DFT results

Q: What does r²SCAN give for IrNi3Si4 (#6) ((010) biaxial strain, ε = +1.5%)?
A: The electronic density of states near the Fermi level (within about 0.2 eV) is 0.255 states/eV per atom, the E(ε) − E(0) is 2.522 meV/atom and the average in-plane stress (tensile positive) is 2.143 GPa.

Q: What does PET-OMat-S (machine-learned potential) give for Hf4CAs4 (#139)?
A: The C44 is 2.43 GPa.

Task: estimate the PBE+D3(BJ) result for Hf3NbS8 (#10) (uniaxial strain ∥ [010]: +3%, transverse dimensions constant).
Answer: E(ε) − E(0) 8.044 meV/atom and σ_uniaxial (tensile > 0) 4.144 GPa

Task: estimate the DFT-LDA result for triclinic CuWO4 (remark: doubtful).
Answer: heat of formation -2.0 eV atom⁻¹
When it is measured, the formation enthalpy is -1105 kJ/mol (298 K).

Q: What does DFT-LDA give for Ge7Si (#12) (+1% (001) biaxial strain, out-of-plane dimension fixed)?
A: The E(ε) − E(0) is 2.566 meV/atom and the average in-plane stress (tensile positive) is 1.869 GPa.

Q: What does HSE give for CdHgBe2S4 (P3m1)?
A: The computed Eg^dir is 1.889 eV.

Task: estimate the GGA-PBEsol result for cubic TiS2 (#227) ((001) biaxial strain, ε = +0.75%).
Answer: E(ε) − E(0) 0.224 meV/atom and average in-plane stress (tensile positive) 0.621 GPa

Task: estimate the GGA-PBEsol result for wurtzite ZnTe (P63mc) (remark: without LO-TO splitting).
Answer: highest phonon wavenumber at q = 0 (without LO–TO splitting) 184 cm^-1
When ZnTe (F-43m) is measured, the highest zone-centre phonon is 176.8 cm⁻¹ (inelastic neutron scattering at room temperature).

Q: What does GGA-PBEsol give for AlBN2 (R3m) (+2% biaxial strain in the (0001) plane, other dimensions held)?
A: The E(ε) − E(0) is 11.62 meV/atom and the average in-plane stress (tensile positive) is 11.12 GPa.

Task: estimate the rev-vdW-DF2 result for WVSe3Te (P3m1).
Answer: average volume per atom 21 A^3/atom

Task: estimate the GGA-PBE result for La2Y2Si3 (#187).
Answer: electronic density of states near the Fermi level (within about 0.2 eV) 1.070 states/eV per atom

Task: estimate the GGA-PBE result for Ru5Ni3Ag2 (#65).
Answer: ρ_calc 10.88 g/cm³, average distance from each atom to its closest neighbor 2.576 Å, unit-cell parameter a 3.714 Å, unit-cell parameter b 18.52 Å, unit-cell edge length c 3.980 Å and ⟨dNN⟩ (Ni site, 12-fold coordination) 2.675 Å